Calculated properties

A (110)-cut slab of ordered Ta₂W₀.₅Mo₀.₅ (about 9 Å thick, with Cr for the outermost W) was studied in PBEsol, where its ⟨d_NN⟩ equals 2.634 Å, its distance between the outermost atomic planes equals 6.661 Å and its d_NN between a substituted site and the rest of the film equals 2.562 Å. Within r2SCAN, GaAlNAs in P2221 is found to have a unit cell dimension a of 5.027 Å, a cell parameter along the b axis of 5.046 Å and a lattice parameter c of 5.061 Å. Within r2SCAN, neutral antisite Au on the Ag sublattice (AuAg) in Au₂AgCuIn₂ in No. 115 (24-atom cell) is found to have a mean density of states in a window of roughly ±0.4 eV centred on E_F of 0.361 states/eV per atom. The (110) face of MgPd₂Cu in No. 225 (10.7 Å film) was studied in HSE06 (remark: doubtful: it includes the strain energy of another functional's geometry), where its surface formation energy equals 1.3 J/m^2. Within PBE0, S substituting for Se (next to 1 In) in YInSe3 in R3m (1 in 21) is found to have a calculated maximum bandgap in the neighbourhood of the Fermi energy of 2.220 eV and a calculated energy gap between occupied and unoccupied states of 2.220 eV. An As substitutional on Ge (AsGe) (8-fold site) in CaZn₄Ge₃ in No. 123 (1 in 12) was studied in PBEsol, where its mean density of states in a window of roughly ±0.4 eV centred on E_F equals 0.210 states/eV per atom. Within r2SCAN, CuMoO4 in Cmcm is found to have a calculated maximum bandgap in the neighbourhood of the Fermi energy of 1.212 eV and a calculated energy gap between occupied and unoccupied states of 0.855 eV. Within LDA, the (100) face of BaPdSi₃ in No. 107 (4.4 Å film) is found to have a vacuum work function of 3.7 eV. A 2D form of HfPt₂S₃Se₃ was studied in r²SCAN+rVV10 (remark: doubtful), where its electron affinity χ equals 4.9 eV. Within r2SCAN, the (110) face of IrRhNi₂Al₄ in No. 123 (6.2 Å film) is found to have a surface formation energy of 1.9 J/m^2. An In substitutional on Si (InSi) (site 3 of 4) in 8H-carborundum (12.5% In) was studied in vdW-DF-cx (remark: doubtful), where its total spin moment m_s of the cell equals 0.210 Bohr magnetons and its maximum spin magnetic moment on a single atom equals 0.145 Bohr magnetons. Within HISS, the (110) face of Cu₅Al₄ in No. 139 (22.2 Å film) (remark: doubtful) is found to have a mean density of states in a window of roughly ±0.2 eV centred on E_F of 0.228 states/eV per atom. Within GW (G0W0 from r²SCAN), a Tl substitutional on Al (TlAl) in chalcopyrite copper aluminum selenide (1 in 10) is found to have a calculated maximum bandgap in the neighbourhood of the Fermi energy of 1.154 eV and a calculated energy gap between occupied and unoccupied states of 1.154 eV. Measurements on undoped CuAlSe2 (I-42d) find a band gap of 2.67 eV (295 K). Within PBEsol, TiTa₂Nb₂ in No. 12 is found to have a calculated energy gap of 0.0 eV. The (11-20) surface of Sc2InS in R-3m (3.5 Å film) was studied in PBEsol, where its surface formation energy equals 1.3 J/m^2. Within HSE03, a N substitutional on O (NO) in BaZnOS (barium zinc oxysulfide) in No. 156 (1 in 9) (remark: doubtful) is found to have a calculated maximum bandgap in the neighbourhood of the Fermi energy of 1.521 eV and a calculated energy gap between occupied and unoccupied states of 1.521 eV. When undoped BaZnOS (Cmcm) is measured, the band gap is 3.9 eV (powder, diffuse reflectance). Within r2SCAN, a Se substitutional on O (SeO) (site 5 of 8) in ScAlNb₂O₈ in No. 8 (1 in 32) is found to have a calculated maximum bandgap in the neighbourhood of the Fermi energy of 1.942 eV and a calculated energy gap between occupied and unoccupied states of 1.942 eV. ordered Hf₀.₅Zr₀.₅V₂ in No. 216 was studied in HSE06, where its mean density of states in a window of roughly ±0.4 eV centred on E_F equals 1.567 states/eV per atom. MoGaO3 in C2/c was studied in HISS (remark: not the ground state; doubtful), where its m_h* (harmonic average over directions) equals 5.201 m₀. Within HSE06, SrAu₂Zn₂ in No. 139 is found to have a mean density of states in a window of roughly ±0.4 eV centred on E_F of 0.361 states/eV per atom, a G_Hill of 15.70 GPa, a VRH-averaged elastic modulus E of 43.49 GPa, a second-order elastic constant C11 of 79.27 GPa, a second-order elastic constant C12 of 44.75 GPa and a second-order elastic constant C13 of 59.78 GPa. Within HSE06, a Si substitutional on Al (SiAl) (4-fold site) in ordered MgIn₀.₅Al₁.₅O₄ in No. 12 (1 in 6) (remark: doubtful: it includes the strain energy of another functional's geometry) is found to have a substitutional energy of 3.7 eV. Within DD-PBE0, a P substitutional on S (PS) (next to 4 Zn) in ordered Mg₀.₄Zn₀.₆S₀.₈Se₀.₂ in No. 119 (1 in 12) is found to have a calculated maximum bandgap in the neighbourhood of the Fermi energy of 2.255 eV, a calculated energy gap between occupied and unoccupied states of 1.100 eV, a total spin moment m_s of the cell of 1 Bohr magnetons and a maximum spin magnetic moment on a single atom of 0.362 Bohr magnetons. Within PBEsol, the (010) face of PdIn₂ in No. 70 (7.4 Å film) is found to have a vacuum work function of 4.3 eV. Within rSCAN, K₂NaH₃Cl₆ in No. 12 (remark: doubtful: it includes the strain energy of another functional's geometry) is found to have a ΔH_mix relative to KHCl₂ (R-3m) and NaHCl₂ (R-3m) of 3.517 meV per atom.